Computed values

We ran TPSSh on Ca2Bi2O7 [Imma] and found that its computed energy gap is 1.55 eV. We ran PBEsol on the (010) surface of Mg2NiGa3 [Cmcm] (12.7 Å film) and found that its computed energy gap is 0.00 eV. We ran SG4 on a (001)-oriented surface of orthorhombic WMo₂Si₆ [Fmmm, #69] (film thickness 13.6 Å) and found that its computed energy gap is 0.00 eV. We ran PBEsol on a (001) thin film of Cr₃Co (around 8 Å thick, {110} surface in the parent cubic setting, substitutional Cu on the outermost Co sites) (remark: doubtful) and found that its computed energy gap is 0.00 eV. We ran r2SCAN+D3(BJ)-ATM on a (112̄0)-oriented surface of rhombohedral TiNbMo₄Ru₂ [R3̄m, #166] (film thickness 11.0 Å) and found that its computed energy gap is 0.00 eV. We ran HSE06 on a (100)-oriented surface of tetragonal MgCuZn₂Se₄ [I4̄2m, #121] (film thickness 5.6 Å) and found that its computed energy gap is 0.00 eV. When a (010)-oriented surface of orthorhombic MgZnTe₂ [Pna2₁, #33] (film thickness 13.3 Å) is calculated with PBEsol, the computed energy gap is 2.22 eV. When PtSn2 [P21/c] is calculated with r2SCAN, the computed energy gap is 0.00 eV. When a sheet of HfSe3 [P21/m] (1 layer) is calculated with HSE06+D3, the computed energy gap is 1.19 eV. In experiments on bulk HfSe3 (P21/m), the band gap is 1.02 eV. When tetragonal BaYAg₂ [P4/mmm, #123] is calculated with LDA, the computed energy gap is 0.00 eV. We ran GAM on a (112̄0)-oriented surface of trigonal Hf₃TiBi₂P₂ [P3m1, #156] (film thickness 9.4 Å) and found that its computed energy gap is 0.00 eV. We ran HSE06 on rhombohedral Y₄PdAg₂Ga [R3̄m, #166] and found that its computed energy gap is 0.00 eV. We ran HSE06 on a (100)-oriented surface of orthorhombic Sr₂HfS₄ [Pbam, #55] (film thickness 7.3 Å) and found that its computed energy gap is 2.18 eV. When the (010) surface of Ga4BNP4 [Cm] (3.6 Å film) is calculated with WC, the computed energy gap is 1.84 eV. We ran r2SCAN on a (010) thin film of Sr₃PdCu (film thickness ~8 Å, plane indexed on the ordered lattice, Ba replacing the outermost Sr atoms) and found that its computed energy gap is 0.00 eV. We ran HSE06 on a (101̄0)-oriented surface of hexagonal Hf₂PdP₂ [P6₃/mmc, #194] (film thickness 13.5 Å) and found that its computed energy gap is 0.00 eV.